Task: estimate the r2SCAN result for anatase-type TaON.
Answer: bulk modulus K 221 GPa

Q: What does r2SCAN give for Na2ICl (R-3m, no. 166)?
A: The bulk modulus K is 21 GPa.

Task: estimate the r²SCAN+rVV10 result for Y3GaO6 (R-3, no. 148).
Answer: bulk modulus K 162 GPa

Task: estimate the PBEsol result for Ba6Ca7 (C2/m).
Answer: bulk modulus K 12 GPa

Q: What does r2SCAN give for Sr7Mg16CdO24 (Fmm2, no. 42)?
A: The bulk modulus K is 121 GPa.

Task: estimate the r2SCAN result for Ni4ZnGa3 (R3, no. 146).
Answer: bulk modulus K 163 GPa

Q: What does r2SCAN give for Sc4HgS2 (Cmcm, no. 63)?
A: The bulk modulus K is 91 GPa.

Task: estimate the r²SCAN+rVV10 result for AuSbTe (C2/c, no. 15).
Answer: bulk modulus K 38 GPa

Q: What does r2SCAN give for Mn4Fe3In2 (P-1, no. 2)?
A: The bulk modulus K is 94 GPa.

Q: What does r²SCAN+U give for 4H-SrMnO3 (P63/mmc, no. 194)?
A: The bulk modulus K is 140 GPa.
Measurements on SrMnO3 (P63/mmc) find a bulk modulus of 115.6 GPa (4-layer polytype, powder, synchrotron XRD in diamond anvil cell).

Task: estimate the r2SCAN result for Hf3NbCo8 (R3m, no. 160).
Answer: bulk modulus K 190 GPa

Task: estimate the r2SCAN result for ScMg2Cu (I4/mmm, no. 139).
Answer: bulk modulus K 58 GPa

Task: estimate the r²SCAN+rVV10 result for YFeH4 (Cmcm, no. 63).
Answer: bulk modulus K 117 GPa

Task: estimate the r²SCAN+rVV10 result for BaPm2F8 (C2/m, no. 12).
Answer: bulk modulus K 85 GPa

Task: estimate the r2SCAN result for Lu4Hf3O12 (P-1, no. 2).
Answer: bulk modulus K 182 GPa

Task: estimate the r²SCAN+rVV10 result for Y2C2Te (C2/c, no. 15).
Answer: bulk modulus K 80 GPa

Q: What does r²SCAN+rVV10 give for K2CO3 (P21/c, no. 14)?
A: The bulk modulus K is 37 GPa.

Task: estimate the r2SCAN result for Zr2Se (Pnma, no. 62).
Answer: bulk modulus K 125 GPa

Task: estimate the PBEsol result for NiAuBi3 (P21/m, no. 11).
Answer: bulk modulus K 60 GPa

Q: What does r2SCAN give for Ra5Si2N6 (P212121, no. 19)?
A: The bulk modulus K is 61 GPa.

Task: estimate the r²SCAN+U result for MgFeGaO4 (Imma).
Answer: bulk modulus K 179 GPa

Q: What does r2SCAN give for BiTa7O19 (P-6c2, no. 188)?
A: The bulk modulus K is 200 GPa.

Q: What does r2SCAN give for Rh2Cd2B (Cmcm, no. 63)?
A: The bulk modulus K is 154 GPa.

Q: What does r²SCAN+U give for Ni8TiSn7(BO3)16 (R-3)?
A: The bulk modulus K is 177 GPa.

Task: estimate the r²SCAN+rVV10 result for Sc2Mg (Cmcm, no. 63).
Answer: bulk modulus K 52 GPa

Task: estimate the r²SCAN+rVV10 result for Nb4O5 (Cmmm, no. 65).
Answer: bulk modulus K 236 GPa

Q: What does r²SCAN+rVV10 give for YTe2S (Cmcm, no. 63)?
A: The bulk modulus K is 51 GPa.

Q: What does r²SCAN+rVV10 give for Ca5Sb2Te2 (C2/m, no. 12)?
A: The bulk modulus K is 31 GPa.

Q: What does r2SCAN give for Cs8Hg7NiH8F48 (Cm)?
A: The bulk modulus K is 16 GPa.

Q: What does r²SCAN+U give for Mg2ZnO3 (P-3m1, no. 164)?
A: The bulk modulus K is 175 GPa.

Q: What does r²SCAN+rVV10 give for Mg4ZnSe5 (P21, no. 4)?
A: The bulk modulus K is 54 GPa.

Q: What does r2SCAN give for ThTi2O6 (C2/c, no. 15)?
A: The bulk modulus K is 175 GPa.